Compound, Symmetry, Theory, Heat of formation [eV per atom], observed
orthorhombic Sc5Ga2Sb, Cmcm, DFT (r2SCAN), -0.8, -
BaBeSiO4, Cm, DFT (r2SCAN), -3.2, -
cubic Co2AlGe, Fm-3m, DFT (r2SCAN), -0.3, -
Cs2Pd3S4, Fmmm, DFT (r2SCAN), -0.9, -
ilmenite-type ZnSnO3, -, optB86b-vdW, -1.7, -
tetragonal Hf3Ge, P42/n, r2SCAN+rVV10, -0.5, -
rhombohedral Ba3NiO4, R-3c, r2SCAN+rVV10, -2.4, -
trigonal Ni2Te, P-3m1, r2SCAN+rVV10, -0.1, -
TaNb3C4, Pm-3m, r2SCAN+rVV10, -0.7, -
langasite-type Sr3Ga3TaSi2O14, -, DFT (r2SCAN), -2.9, -
triclinic Bi17Sc6SbO36, P1, HSEsol, -1.8, -
orthorhombic Y3SiO, Pnma, DFT (r2SCAN), -1.6, -
triclinic Ga14AlVO24, P1, DFT (r2SCAN), -2.2, -
tetragonal Nd5CuTe4, I4/m, r2SCAN+rVV10, -1.4, -
Cs2MnTe2, Ibam, r2SCAN+rVV10, -1.1, -
cubic Mg31TlGe16, I-43m, B3LYP, -0.4, -
tetragonal RbNaSmTaO5, P4/nmm, DFT (r2SCAN), -3.0, -
hexagonal SmCuCd, P-62m, DFT (r2SCAN), -0.3, -
cubic Mn2O3, Ia-3, DFT (r2SCAN), -2.1, "formation enthalpy = -232.1 kcal/mol (Mn2O3 type, 298 K)"
tetragonal Mg2SeS, P-4m2, hybrid DFT (HSE06), -1.5, -
monoclinic Cu2ZnSiTeSe3, Cm, DFT (r2SCAN), -0.4, -
orthorhombic LaPtAl, Pnma, DFT (r2SCAN), -1.1, -
tetragonal Hf3GeO8, I-42m, DFT (r2SCAN), -3.3, -
cubic SrPr7Ni8Bi8, F-43m, hybrid DFT (HSE06), -0.8, -
TiMoC2, R-3m, r2SCAN+rVV10, -0.6, -
monoclinic Ca2Si5N8, Cc, DFT (r2SCAN), -1.4, -
Yb2Sn2O7, Fd-3m, DFT (r2SCAN), -2.6, formation enthalpy = -3008 kJ/mol (drop solution calorimetry with the oxides' enthalpies)
hexagonal Zn2Mo3O8, P63mc, r2SCAN+U, -1.9, -
monoclinic SrCaAl4O8, P21, DFT (r2SCAN), -3.3, -
monoclinic Tb2Pt6Ga, C2/m, DFT (r2SCAN), -1.1, -
rhombohedral Sm2Rh3Ga, R-3m, DFT (r2SCAN), -0.9, -
Ba3AgSn3, Imm2, r2SCAN+rVV10, -0.7, -